Simulation summary

Mn<sub>3</sub>SiTi<sub>2</sub>(10-10) (#194), 12.2 Å film by GGA-PBEsol => work function 4.40 eV
AgSc<sub>4</sub>Zn(110) (#123), 6.9 Å film by HSEsol (remark: doubtful: the differences between the cells may be largely numerical noise or rounding) => work function 3.18 eV
In<sub>2</sub>PSb(010) (#11), 5.5 Å film by r2SCAN meta-GGA (remark: doubtful) => work function 4.66 eV
MnSbTe (#156), two-dimensional structure, 3 layers by HSE06 hybrid DFT (remark: doubtful) => work function 5.16 eV
Ni<sub>2</sub>RhRu(100) (#119), 7.2 Å film by GGA-PBEsol => work function 5.14 eV
Ga<sub>2</sub>Rh<sub>2</sub>Y(100) (#129), 8.4 Å film by r2SCAN meta-GGA => work function 4.00 eV
TaMo8 (I4/mmm), (110) surface, 13.3 Å film by GGA-PBEsol => work function 4.62 eV
1T'-tungsten ditelluride (#11), two-dimensional structure, 1 layer by r²SCAN+D3(BJ) => work function 4.61 eV [experimental value: WTe2 (Pmn21): work function = 4.9 eV ((001) face, laser ARPES)]
AuCaPtSr, (110)-cut slab, about 8 Å thick, with Pd for the outermost Au by DFT-LDA (remark: doubtful: the k-mesh, or the interpolation on it, may be too coarse) => work function 2.67 eV
Ba3O (Cmme), (110) surface, 9.0 Å film by TM => work function 2.16 eV
OSiTi<sub>3</sub>(110) (#63), 6.0 Å film by GGA-PBEsol => work function 3.56 eV
NaCl-type gadolinium phosphide(001), 11.3 Å film by GGA-PBEsol => work function 3.96 eV